Simulation summary

tetragonal BST 50/50 (BaSrTi₂O₆) (space group I4mm, tetragonal) / PBEsol0 / calculated smallest direct gap 3.970 eV; vs experiment: BaSrTi2O6 (alloy, Pm-3m): smallest direct gap 3.96 eV (film, optical transmittance)
orthorhombic GeSc₂SeTe₃ (space group Imm2, orthorhombic), [001] axis strained uniaxially by +0.75% / DFT (PBE) / calculated smallest direct gap 0.212 eV
HfTa4C5 (space group R-3m), +1% biaxial strain in the (0001) plane, other dimensions held / PET-OMAD-S (machine-learned potential) / energy relative to the unstrained cell 4.515 meV/atom / mean in-plane stress, positive in tension 6.343 GPa
platinum ditelluride (PtTe₂), nanosheet, ε_biax = +1% in plane / PET-OMAD-S (machine-learned potential) (remark: without LO-TO splitting) / top optical phonon 184 cm-1